Computed values

formula, symmetry, method, result, experiment
hexagonal lanthanum oxysulfide, -, r2SCAN shifted to the HSE06 gap, long-wavelength index of refraction 2.15; electronic contribution to the dielectric constant 4.64; RI at 589 nm 2.22; Δn (long-wavelength limit) 0.017; Δn at 589 nm 0.019; Abbe number V_d 27, "refractive index = 2.2 (hexagonal, single crystal), electronic permittivity = 4.67"
Sr₂MnHfS₅, Cmc2₁, r2SCAN shifted to the HSE06 gap, long-wavelength index of refraction 2.41; electronic contribution to the dielectric constant 5.81; RI at 589 nm 2.60; Δn (long-wavelength limit) 0.125; Δn at 589 nm 0.199; direct absorption edge (α = 1 μm⁻¹) 2.38 eV, -
PbCdCoO₄, Imma, r2SCAN+U shifted to the HSE06 gap, long-wavelength index of refraction 2.26; electronic contribution to the dielectric constant 5.12; RI at 589 nm 2.47; Δn (long-wavelength limit) 0.129; Δn at 589 nm 0.116; direct absorption edge (α = 1 μm⁻¹) 1.48 eV, -
Na₂CuBr₄, C2/m, r2SCAN+rVV10 shifted to the HSE06 gap, long-wavelength index of refraction 1.84; electronic contribution to the dielectric constant 3.39; RI at 589 nm 1.96; Δn (long-wavelength limit) 0.206; Δn at 589 nm 0.320; direct absorption edge (α = 1 μm⁻¹) 2.41 eV, -
ordered Ba₀.₂Sr₀.₈H₂, R3̄m, r2SCAN shifted to the HSE06 gap, long-wavelength index of refraction 1.79; electronic contribution to the dielectric constant 3.22; RI at 589 nm 1.85; Δn (long-wavelength limit) 0.001; Δn at 589 nm 0.001; direct absorption edge (α = 1 μm⁻¹) 3.37 eV, -
RbFeMo2O8, P-3m1, r2SCAN+U shifted to the HSE06 gap, long-wavelength index of refraction 1.90; electronic contribution to the dielectric constant 3.60; RI at 589 nm 1.96; Δn (long-wavelength limit) 0.015; Δn at 589 nm 0.011; Abbe number V_d 21, "electronic permittivity = 4.01 (single crystal, in the basal plane, FTIR reflectivity)"
Ca₃Cr₂Ti₃O₁₂, Ia3̄d, r2SCAN+U shifted to the HSE06 gap, long-wavelength index of refraction 1.99; electronic contribution to the dielectric constant 3.95; RI at 589 nm 2.03; Abbe number V_d 34; direct absorption edge (α = 1 μm⁻¹) 4.76 eV; calculated onset energy in excess of the band gap E_g 0.23 eV, -
Sr₂Co₂O₅, P4/mmm, r2SCAN+U shifted to the HSE06 gap, long-wavelength index of refraction 2.25; electronic contribution to the dielectric constant 5.06; RI at 589 nm 2.39; Δn (long-wavelength limit) 0.035; Δn at 589 nm 0.051; direct absorption edge (α = 1 μm⁻¹) 2.84 eV, -
Mn2HfTiO6, R3, r2SCAN+U shifted to the HSE06 gap, long-wavelength index of refraction 2.15; electronic contribution to the dielectric constant 4.63; RI at 589 nm 2.23; Δn (long-wavelength limit) 0.062; Δn at 589 nm 0.069; Abbe number V_d 19, -
Al2CrO5, Cmcm, r2SCAN+U shifted to the HSE06 gap, long-wavelength index of refraction 2.01; electronic contribution to the dielectric constant 4.06; RI at 589 nm 2.12; Δn (long-wavelength limit) 0.191; Δn at 589 nm 0.301; direct absorption edge (α = 1 μm⁻¹) 2.66 eV, -
Ca₂InMoO₆, P2₁/c, r2SCAN+U shifted to the HSE06 gap, long-wavelength index of refraction 2.17; electronic contribution to the dielectric constant 4.71; RI at 589 nm 2.33; Δn (long-wavelength limit) 0.083; Δn at 589 nm 0.161; direct absorption edge (α = 1 μm⁻¹) 2.01 eV, -
Rb₂SrThS₄, P2/m, r2SCAN+rVV10 shifted to the HSE06 gap, long-wavelength index of refraction 2.08; electronic contribution to the dielectric constant 4.32; RI at 589 nm 2.17; Δn (long-wavelength limit) 0.094; Δn at 589 nm 0.114; Abbe number V_d 16, -
CrTeBr, P3m1, r2SCAN+rVV10 shifted to the HSE06 gap, long-wavelength index of refraction 2.76; electronic contribution to the dielectric constant 7.61; RI at 589 nm 3.33; Δn (long-wavelength limit) 0.352; Δn at 589 nm 0.495; direct absorption edge (α = 1 μm⁻¹) 2.24 eV, -
Cs₇Fe₄S₈, Cc, r2SCAN+rVV10 shifted to the HSE06 gap, long-wavelength index of refraction 2.12; electronic contribution to the dielectric constant 4.48; RI at 589 nm 2.39; Δn (long-wavelength limit) 0.014; Δn at 589 nm 0.050; direct absorption edge (α = 1 μm⁻¹) 2.25 eV, -
ReClF₃, P1̄, r2SCAN+rVV10 shifted to the HSE06 gap, long-wavelength index of refraction 2.09; electronic contribution to the dielectric constant 4.36; RI at 589 nm 2.22; Δn (long-wavelength limit) 0.489; Δn at 589 nm 0.623; direct absorption edge (α = 1 μm⁻¹) 2.56 eV, -
Ca₆Co₃RhO₁₂, P1̄, r2SCAN+U shifted to the HSE06 gap, long-wavelength index of refraction 2.86; electronic contribution to the dielectric constant 8.18; RI at 589 nm 1.76; Δn (long-wavelength limit) 0.984; Δn at 589 nm 1.396; direct absorption edge (α = 1 μm⁻¹) 0.89 eV, -
BaAt₂·2H₂O, C2/c, r2SCAN shifted to the HSE06 gap, long-wavelength index of refraction 2.00; electronic contribution to the dielectric constant 3.98; RI at 589 nm 2.07; Δn (long-wavelength limit) 0.034; Δn at 589 nm 0.027; Abbe number V_d 18, -
La₂MgVO₆, R3̄, r2SCAN+U shifted to the HSE06 gap, long-wavelength index of refraction 2.16; electronic contribution to the dielectric constant 4.65; RI at 589 nm 2.24; Δn (long-wavelength limit) 0.023; Δn at 589 nm 0.007; Abbe number V_d 12, -
As₂SO₆, P2₁2₁2, r2SCAN+rVV10 shifted to the HSE06 gap, long-wavelength index of refraction 1.83; electronic contribution to the dielectric constant 3.34; RI at 589 nm 1.86; Δn (long-wavelength limit) 0.105; Δn at 589 nm 0.116; Abbe number V_d 38, -
CsCdAsBr₆, P312, r2SCAN+rVV10 shifted to the HSE06 gap, long-wavelength index of refraction 2.00; electronic contribution to the dielectric constant 4.00; RI at 589 nm 2.10; Δn (long-wavelength limit) 0.021; Δn at 589 nm 0.032; Abbe number V_d 13, -
C₁₀H₁₃N₃O, P1̄, r2SCAN+rVV10 shifted to the HSE06 gap, long-wavelength index of refraction 1.71; electronic contribution to the dielectric constant 2.92; RI at 589 nm 1.74; Δn (long-wavelength limit) 0.329; Δn at 589 nm 0.373; Abbe number V_d 27, -
Cs₂RhBr₂F₄, I4/mmm, r2SCAN+rVV10 shifted to the HSE06 gap, long-wavelength index of refraction 1.89; electronic contribution to the dielectric constant 3.58; RI at 589 nm 1.98; Δn (long-wavelength limit) 0.446; Δn at 589 nm 0.613; direct absorption edge (α = 1 μm⁻¹) 3.37 eV, -
Hg₃PuS₂Cl₆, C2/m, r2SCAN+rVV10 shifted to the HSE06 gap, long-wavelength index of refraction 2.15; electronic contribution to the dielectric constant 4.61; RI at 589 nm 2.27; Δn (long-wavelength limit) 0.282; Δn at 589 nm 0.313; direct absorption edge (α = 1 μm⁻¹) 2.48 eV, -
LiAgP₂, Cc, r2SCAN shifted to the HSE06 gap, long-wavelength index of refraction 3.62; electronic contribution to the dielectric constant 13.1; RI at 589 nm 4.19; Δn (long-wavelength limit) 0.438; Δn at 589 nm 0.449; direct absorption edge (α = 1 μm⁻¹) 1.10 eV, -
La₂TeS₂, Immm, r2SCAN+rVV10 shifted to the HSE06 gap, long-wavelength index of refraction 2.36; electronic contribution to the dielectric constant 5.59; RI at 589 nm 2.55; Δn (long-wavelength limit) 0.213; Δn at 589 nm 0.308; Abbe number V_d 8.5, -
Cs₂Zn₂S₃, C2/m, r2SCAN+rVV10 shifted to the HSE06 gap, long-wavelength index of refraction 2.12; electronic contribution to the dielectric constant 4.51; RI at 589 nm 2.21; Δn (long-wavelength limit) 0.071; Δn at 589 nm 0.090; Abbe number V_d 17, -
SmFe3(BO3)4, R32, r2SCAN+U shifted to the HSE06 gap, long-wavelength index of refraction 1.92; electronic contribution to the dielectric constant 3.70; RI at 589 nm 1.98; Δn (long-wavelength limit) 0.079; Δn at 589 nm 0.088; Abbe number V_d 23, -
KCdSbCl₆, P312, r2SCAN+rVV10 shifted to the HSE06 gap, long-wavelength index of refraction 1.89; electronic contribution to the dielectric constant 3.56; RI at 589 nm 1.95; Δn (long-wavelength limit) 0.031; Δn at 589 nm 0.035; Abbe number V_d 18, -
AgGaS2, Pmn21, r2SCAN shifted to the HSE06 gap, long-wavelength index of refraction 2.65; electronic contribution to the dielectric constant 7.00; RI at 589 nm 2.84; Δn (long-wavelength limit) 0.035; Δn at 589 nm 0.281; direct absorption edge (α = 1 μm⁻¹) 0.87 eV, "AgGaS2 (I-42d): electronic permittivity = 5.7 (optical reflectivity), size of the birefringence = 0.053 (single crystal, negative (ne < no)); AgGaS2 (chalcopyrite, I-42d): refractive index = 2.4"
CaC2, Immm, r2SCAN shifted to the HSE06 gap, long-wavelength index of refraction 1.94; electronic contribution to the dielectric constant 3.78; RI at 589 nm 2.00; Δn (long-wavelength limit) 0.351; Δn at 589 nm 0.397; Abbe number V_d 23, "CaC2 (I4/mmm): size of the birefringence = 0.05 (at 589 nm); CaC2 (tetragonal, I4/mmm): refractive index = 1.75 (at 589 nm, 298 K)"
TlSrFeCl₅, C2/c, r2SCAN+U+rVV10 shifted to the HSE06 gap, long-wavelength index of refraction 1.74; electronic contribution to the dielectric constant 3.04; RI at 589 nm 1.78; Δn (long-wavelength limit) 0.047; Δn at 589 nm 0.052; Abbe number V_d 32, -
Sr2VO(AsO4)2, Cc, r2SCAN+U shifted to the HSE06 gap, long-wavelength index of refraction 1.84; electronic contribution to the dielectric constant 3.39; RI at 589 nm 1.87; Δn (long-wavelength limit) 0.087; Δn at 589 nm 0.098; Abbe number V_d 38, -